With GFN1-xTB (tight binding), we obtain for AlGa$_2$As$_3$ in C222 a shear modulus (Hill average) of 28.70 GPa, a Young's modulus (Hill average) of 74.08 GPa, a highest zone-centre vibration of the computed cell of 331.9 cm⁻¹, an energy relative to the I-4m2 order of -4.278 meV/atom, a Poisson's ratio (Hill average) of 0.291 and a Vickers hardness (empirical estimate) of 4.333 GPa.
With SevenNet-0 (machine-learned potential), we obtain for Ir$_2$RuTiO$_8$ in Cmm2 a shear modulus (Hill average) of 65.23 GPa, a Young's modulus (Hill average) of 179.2 GPa, a Poisson's ratio (Hill average) of 0.374, a longitudinal speed of sound in a polycrystal of 6.220 km/s, a transverse speed of sound in a polycrystal of 2.791 km/s and an elastic Debye temperature of 422.3 K.
Calculations on AuCu9In2 in P3m1 with SevenNet-l3i5 (machine-learned potential) yield a shear modulus (Hill average) of 23.72 GPa, a Young's modulus (Hill average) of 66.27 GPa, an elastic constant C11 of 131.1 GPa, an elastic constant C12 of 104.5 GPa, an elastic constant C13 of 80.78 GPa and an elastic constant C33 of 170.8 GPa.
Calculations on SnTiS$_4$ in P3m1 with MACE-MPA-0+D3(BJ) (machine-learned potential) yield a shear modulus (Hill average) of 25.79 GPa, a Young's modulus (Hill average) of 65.13 GPa, an elastic constant C11 of 139.6 GPa, an elastic constant C12 of 39.60 GPa, an elastic constant C13 of 14.42 GPa and an elastic constant C33 of 51.85 GPa.
Calculations on CoPb3S4 in Cmmm with SevenNet-0 (machine-learned potential) (remark: not the ground state) yield a shear modulus (Hill average) of 20.10 GPa, a Young's modulus (Hill average) of 52.93 GPa, a Poisson's ratio (Hill average) of 0.317, a longitudinal speed of sound in a polycrystal of 3.239 km/s, a transverse speed of sound in a polycrystal of 1.677 km/s and an elastic Debye temperature of 195.2 K.
Calculations on hexagonal diamond Si in P6$_3$/mmc with DFT (PBE) yield a shear modulus (Hill average) of 61.13 GPa, a Young's modulus (Hill average) of 149.1 GPa, an elastic constant C11 of 180.7 GPa, an elastic constant C12 of 49.06 GPa and an elastic constant C13 of 33.65 GPa. Experimentally, Si (Fd-3m) has a shear modulus of 67 GPa (polycrystal, 298 K). Experimentally, Si (phase not stated) has a Young's modulus of 170 GPa (polycrystal, 298 K, polysilicon, uncertainty 10 GPa).
Calculations on Ru$_3$Sb in Pmmn with MACE-MPA-0 (machine-learned potential) yield a shear modulus (Hill average) of 68.53 GPa, a Young's modulus (Hill average) of 187.3 GPa, a Poisson's ratio (Hill average) of 0.366, a longitudinal speed of sound in a polycrystal of 5.249 km/s, a transverse speed of sound in a polycrystal of 2.410 km/s and an elastic Debye temperature of 328.2 K.
With DFT (PBEsol), we obtain for Hg$_2$Cd$_2$STe$_3$ in Pm (remark: doubtful) a shear modulus (Hill average) of 13.91 GPa, a Young's modulus (Hill average) of 37.82 GPa, a Poisson's ratio (Hill average) of 0.359, a longitudinal speed of sound in a polycrystal of 3.058 km/s, a transverse speed of sound in a polycrystal of 1.434 km/s and an elastic Debye temperature of 151.5 K.
With PET-OMat-S (machine-learned potential), we obtain for Pd$_2$BaPAs in P4mm a shear modulus (Hill average) of 25.94 GPa, a Young's modulus (Hill average) of 67.84 GPa, an elastic constant C11 of 124.3 GPa, an elastic constant C12 of 23.06 GPa, an elastic constant C13 of 43.80 GPa and an elastic constant C33 of 69.80 GPa.
Calculations on GeSi$_3$C$_3$Sn in Pmm2 with PET-MAD-S 1.6 (machine-learned potential) yield a shear modulus (Hill average) of 94.11 GPa and a Young's modulus (Hill average) of 233.7 GPa.
With DFT (PBE), we obtain for MgO in Fm$\bar{3}$m a shear modulus (Hill average) of 120.0 GPa, a Young's modulus (Hill average) of 285.1 GPa, an elastic constant C11 of 275.1 GPa, an elastic constant C12 of 91.10 GPa and an elastic constant C44 of 143.3 GPa. In experiments on MgO (Fm-3m), the shear modulus is 130.8 GPa (periclase, single crystal, 298 K, Hill average from single-crystal moduli), the Young's modulus is 320 GPa (cubic), the C11 is 286 GPa (single crystal, 293 K, ultrasonic), the C12 is 95.1 GPa (293 K) and the C44 is 155.8 GPa (single crystal, 300 K).
Calculations on fluorite-type CoSi$_2$ in Fm$\bar{3}$m with PET-MAD-S 1.6 (machine-learned potential) yield a shear modulus (Hill average) of 62.19 GPa, a Young's modulus (Hill average) of 165.7 GPa, an elastic constant C11 of 219.8 GPa, an elastic constant C12 of 137.4 GPa, an elastic constant C44 of 81.97 GPa and a Poisson's ratio (Hill average) of 0.332. In experiments on it, the Young's modulus is 160 GPa, the C11 is 225 GPa (single crystal, 298 K, ultrasonic), the C12 is 138 GPa (single crystal, 298 K, ultrasonic) and the C44 is 84 GPa (single crystal, 298 K, ultrasonic).